Calculated properties

When Nb2PdTe4 (C2/m) is calculated with PET-MAD-S 1.6 (machine-learned potential), the volume per atom is 24.2 Å³ per atom.
When Nb3B2 (#127) (+3% uniaxial strain along [110]) is calculated with r2SCAN, the volume per atom is 12.9 Å³ per atom.
We ran HISS on TiNb2In (#131) and found that its volume per atom is 18.2 Å³ per atom.
When BeCuGaSe3 (#8) (Cm order with 57% unlike pairs) is calculated with HSE06, the volume per atom is 20.4 Å³ per atom.
We ran r2SCAN+rVV10 on W2TiMoS8 (P3m1) and found that its volume per atom is 18.3 Å³ per atom.
When samarium arsenate (#88) is calculated with PET-OMat-S (machine-learned potential), the volume per atom is 12.7 Å³ per atom.
We ran rVV10 on rock-salt tantalum carbide (#225) (-0.8% biaxial strain in the (001) plane) and found that its volume per atom is 11.2 Å³ per atom. Measurements on unstrained TaC (Fm-3m) find a volume of 11.04 Å³/atom (diffraction).
We ran PBEsol on Co5PdFe2 (#160) and found that its volume per atom is 11.3 Å³ per atom.
We ran SevenNet-0+D3(BJ) (machine-learned potential) on Cs2BaZn2S4 (#12) and found that its volume per atom is 29.1 Å³ per atom.
We ran r2SCAN+D3(BJ) on In2Ga2S3Se (#160) and found that its volume per atom is 24.7 Å³ per atom.
When Fe2Pt2PdNi2 (#12) (+0.5% uniaxial strain along [001]) is calculated with PBEsol, the volume per atom is 12.8 Å³ per atom.
We ran r2SCAN on RaSr2PdO5 (Immm) (-0.8% uniaxial strain along [010]) and found that its volume per atom is 15.6 Å³ per atom.
We ran PBEsol on LuGeSi (#63) and found that its volume per atom is 18.6 Å³ per atom.
When ZnBiNO (P4/nmm) (at 12 GPa) is calculated with r2SCAN, the volume per atom is 12.6 Å³ per atom.
We ran PBEsol on AgAlSiTe4 (#82) (+0.8% uniaxial strain along [001]) and found that its volume per atom is 29.6 Å³ per atom.
When HfAuSiAs (P4/nmm) is calculated with LDA, the volume per atom is 17.0 Å³ per atom.